Task: estimate the r2SCAN+DMFT at 600 K with no U on the anions, paramagnetic, from the conductivity under 0.5 eV result for TiNbO4 [P21212] (double counting: following, bands: r2scan, kelvin: 600, wavelength: 5000).
Answer: ħω_p (DMFT, σ(ω) integrated from 0 to 0.5 eV) 2.27 eV

Q: What does r2SCAN meta-GGA give for the (210) surface of MgInS2 [Fd-3m] (remark: perhaps lowered by a distortion)?
A: The surface formation energy is 0.15 J/m2.

Task: estimate the HSE06 hybrid DFT result for MgBeS2 [P41212].
Answer: a-axis lattice thermal conductivity at 300 K (BTE, HSE06) 11.40 W/m-K, bb component of the lattice thermal conductivity tensor at 300 K (BTE with HSE06 force constants) 11.40 W/m-K, lattice thermal conductivity along the c axis at 300 K (BTE, HSE06) 16.84 W/m-K, phonon mean-free-path at a normalised accumulated thermal conductivity of 0.5 at 300 K (Peierls–Boltzmann equation, HSE06) 83.3 nm, Tr(κL)/3 of the isotope-pure crystal at 300 K from the phonon Boltzmann equation with HSE06 13.50 W/m-K and 4ph share of the total scattering rate of heat-carrying phonons at 300 K (HSE06 phonon BTE) 7.5 %

Experiment gives SiC (3C, F-43m) a Debye temperature of 1200 K (300 K). Experiment gives SiC (phase not stated) a longitudinal speed of sound of 13.06 km/s and a transverse speed of sound of 7485 m/s (ceramic).
Q: What does r2SCAN, from the elastic constants give for wurtzite carborundum?
A: The compressional wave speed in the polycrystal is 12.41 km/s, the S-wave velocity VS of the polycrystalline aggregate is 7.90 km/s and the θD from the elastic constants Cij is 1183 K.

Task: estimate the AMSET (on r2SCAN's bands) result for ZrSnO4 [I41md] (wavelength: 193, thickness: 1200, diameter: 40, bias: 3, gap: HSE06, bands: semilocal).
Answer: electron mobility (μe) in the PD 114.2 cm²/Vs and hole drift mobility in the photodiode 11.5 cm²/Vs

Q: What does r2SCAN+rVV10 give for the (010) face of Na3MgBiSe [Cc]?
A: The surface formation energy is 0.39 J/m2.

Task: estimate the r2SCAN meta-GGA result for α-mercury(I) molybdate.
Answer: clamped-ion dielectric permittivity ε(∞) 6.31

Task: estimate the r2SCAN+rVV10 result for PbAs2Te4 [C2/c].
Answer: calculated band gap Eg 0.72 eV

Task: estimate the r2SCAN meta-GGA result for NaMgPd3Hg4 [P6/mmm].
Answer: G 18 GPa and tensile modulus 50 GPa

Task: estimate the r2SCAN meta-GGA result for Pt2Bi3Sb [R-3].
Answer: density ρ 12.55 g cm⁻³, E_compound − E_competing phases 24 meV/atom, E_coh per atom 3.76 eV per atom and density of states at the Fermi level 0.246 per eV per atom

When BiTa7O19 (P-6c2) is measured, the volume is 12.43 Å³/atom (diffraction).
Q: What does HSE06 hybrid DFT give for BiTa7O19 [P-6c2]?
A: The average volume per atom is 12.4 Å³/atom.

Task: estimate the DFT (PBEsol) result for ZrRhAs [F-43m].
Answer: total magnetic moment per atom 0.00 μB per atom